{"compound": "cubic IrBiTe (iridium bismuth telluride)", "space_group": "P2₁3", "system": "(001) slab, 6.5 Å thick film", "method": "HSE12", "theoretical direct gap Eg,dir [eV]": 0.953}
{"compound": "monoclinic ordered GaTe₀.₅Se₀.₅", "space_group": "C2/m", "system": "2D form, 1 layer thick", "method": "HSE12", "theoretical direct gap Eg,dir [eV]": 2.662, "expt.": "GaTe0.5Se0.5 (alloy, monoclinic, C2/m): band gap 1.8 eV (nanostructure, photoluminescence)"}
{"compound": "orthorhombic Ca₂PN₃(001) slab", "space_group": "Cmce", "system": "11.2 Å thick film", "method": "HSE06", "theoretical direct gap Eg,dir [eV]": 3.450}
{"compound": "InGa4As4Sb", "space_group": "Cm", "system": "(010) surface, 8.2 Å film", "method": "r2SCAN", "theoretical direct gap Eg,dir [eV]": 1.386}
{"compound": "monoclinic SrMg₂I₆ (strontium magnesium iodide)", "space_group": "C2/m", "method": "HSE06+D3", "theoretical direct gap Eg,dir [eV]": 4.401}
{"compound": "MgCN2", "space_group": "Pnma", "method": "HSE06", "theoretical direct gap Eg,dir [eV]": 5.789}
{"compound": "tetragonal SnCs₂Br₄I₂", "space_group": "I4/mmm", "method": "HISS", "theoretical direct gap Eg,dir [eV]": 2.298, "expt.": "SnCs2Br4I2 (alloy, Fm-3m): optical gap 1.63 eV (film, UV-vis-NIR absorption edge)"}
{"compound": "trigonal RaCd₂Sb₂ (radium cadmium antimonide)", "space_group": "P3̄m1", "method": "OFR2", "remark": "doubtful: the gap is so narrow that the bands may be crossed or inverted", "theoretical direct gap Eg,dir [eV]": 0.070}